Ti₃Se₂O₄ in #5, -1.5% biaxial strain parallel to (001)
functional: GGA-PBE
lattice constant a: 5.827 Å
lattice constant b: 11.23 Å
cell parameter along the c axis: 6.867 Å
D_calc: 2.708 g cm⁻³
mean nearest-neighbour distance: 1.941 Å
shortest Se nearest-neighbour distance: 2.410 Å

MoSSe in P-3m1
functional: PBE+D3(BJ)
lattice constant a: 3.212 Å
cell parameter along the c axis: 12.42 Å
D_calc: 6.194 g cm⁻³
mean nearest-neighbour distance: 2.444 Å

Pd3Co3GeSi2 in P-6, spins alternating (0001) planes
functional: GGA-PBE
lattice constant a: 6.103 Å
cell parameter along the c axis: 3.640 Å
D_calc: 8.838 g cm⁻³
mean nearest-neighbour distance: 2.383 Å

Ni₂YSi₂ in #139, uniaxial strain ε = +1% along [001]
functional: GGA-PBEsol
lattice constant a: 3.912 Å
cell parameter along the c axis: 9.537 Å
D_calc: 5.971 g cm⁻³
mean nearest-neighbour distance: 2.429 Å
shortest Y nearest-neighbour distance: 3.020 Å
longest Y bond length in the first coordination shell: 3.084 Å
experiment: unstrained Ni2YSi2 (I4/mmm): a = 3.959, c = 9.55 Å (diffraction)

Ir₂Mn₅Mo in #38, -1.6% biaxial strain parallel to (010)
functional: GGA-PBEsol
lattice constant a: 4.027 Å
lattice constant b: 5.287 Å
cell parameter along the c axis: 8.852 Å
D_calc: 13.31 g cm⁻³
mean nearest-neighbour distance: 2.458 Å
shortest Mn nearest-neighbour distance: 2.420 Å

CoRh in #166
functional: GGA-PBEsol
lattice constant a: 2.600 Å
cell parameter along the c axis: 24.90 Å
D_calc: 11.06 g cm⁻³
mean nearest-neighbour distance: 2.492 Å
shortest Co nearest-neighbour distance: 2.416 Å
longest Co bond length in the first coordination shell: 2.600 Å

Al₂NiLa in #65, +1.5% biaxial strain parallel to (001)
functional: GGA-PBEsol
lattice constant a: 4.334 Å
lattice constant b: 17.97 Å
cell parameter along the c axis: 4.140 Å
D_calc: 5.182 g cm⁻³
mean nearest-neighbour distance: 2.649 Å
shortest Ni nearest-neighbour distance: 2.434 Å

D022 Al₃V, +3.6% biaxial strain parallel to (001)
functional: r²SCAN
lattice constant a: 3.877 Å
cell parameter along the c axis: 8.121 Å
D_calc: 3.589 g cm⁻³
mean nearest-neighbour distance: 2.741 Å
shortest Al nearest-neighbour distance: 2.741 Å
longest Al bond length in the first coordination shell: 2.807 Å
experiment: unstrained Al3V (I4/mmm): a = 3.78, c = 8.321 Å (diffraction)

Cu2Sb-type Mn₂Sb
functional: r²SCAN
remark: not the ground state
lattice constant a: 4.040 Å
cell parameter along the c axis: 6.791 Å
D_calc: 6.939 g cm⁻³
mean nearest-neighbour distance: 2.789 Å
experiment: a = 4.086, c = 6.57 Å (Cu2Sb type), density 6.99 g/cm³ (tetragonal)

TiSiO₄ in #51, +0.75% biaxial strain parallel to (001)
functional: GGA-PBE
lattice constant a: 5.523 Å
lattice constant b: 5.717 Å
cell parameter along the c axis: 7.929 Å
D_calc: 1.856 g cm⁻³
mean nearest-neighbour distance: 1.689 Å
shortest Si nearest-neighbour distance: 1.633 Å

Al2S3 in Cc, -3% biaxial strain in the (001) plane
functional: GGA-PBEsol
lattice constant a: 10.82 Å
lattice constant b: 6.214 Å
cell parameter along the c axis: 6.980 Å
D_calc: 2.467 g cm⁻³
mean nearest-neighbour distance: 2.215 Å
shortest S nearest-neighbour distance: 2.171 Å
experiment: unstrained Al2S3 (wurtzite, P63mc): density 2.55 g/cm³

PdCo in #221
functional: GGA-PBEsol
lattice constant a: 2.951 Å
D_calc: 10.69 g cm⁻³
mean nearest-neighbour distance: 2.555 Å